DFT results

We ran HSEsol on Ba1 F1 I1 [P4/nmm, tetragonal] (on the lattice of BaFBr) and found that its calculated smallest direct gap is 4.356 eV. We ran MS2 on BeHg3Te4 [P-4m2] (remark: doubtful: the gap is so narrow that the bands may be crossed or inverted) and found that its calculated smallest direct gap is 0.109 eV. We ran HSE06 on SnC2O4 [C2/c] (-0.5% biaxial strain in the (001) plane) and found that its calculated smallest direct gap is 3.746 eV. We ran N12-SX on C$_{4}$H$_{4}$N$_{8}$O$_{2}$ [P2$_{1}$/c, monoclinic] (at 6 GPa) and found that its calculated smallest direct gap is 3.233 eV. We ran r2SCANh on Cu2ZnGeSe4 [Pmn21] and found that its calculated smallest direct gap is 0.834 eV. As measured, Cu2ZnGeSe4 (I-4) has a band gap of 1.38 eV (powder, diffuse reflectance). When Al1 Ga3 S2 Se2 [P3m1, trigonal] (-1.2% uniaxial strain along [1-100]) is calculated with r2SCAN+D3(BJ), the calculated smallest direct gap is 2.145 eV. We ran LC-ωPBE on Ge3 N8 Si3 [R3, rhombohedral] (+3% uniaxial strain along [0001], other dimensions held) and found that its calculated smallest direct gap is 10.26 eV. We ran SCAN on Cu1 Hg1 Li1 S4 Si1 [I$\bar{4}$, tetragonal] and found that its calculated smallest direct gap is 1.217 eV.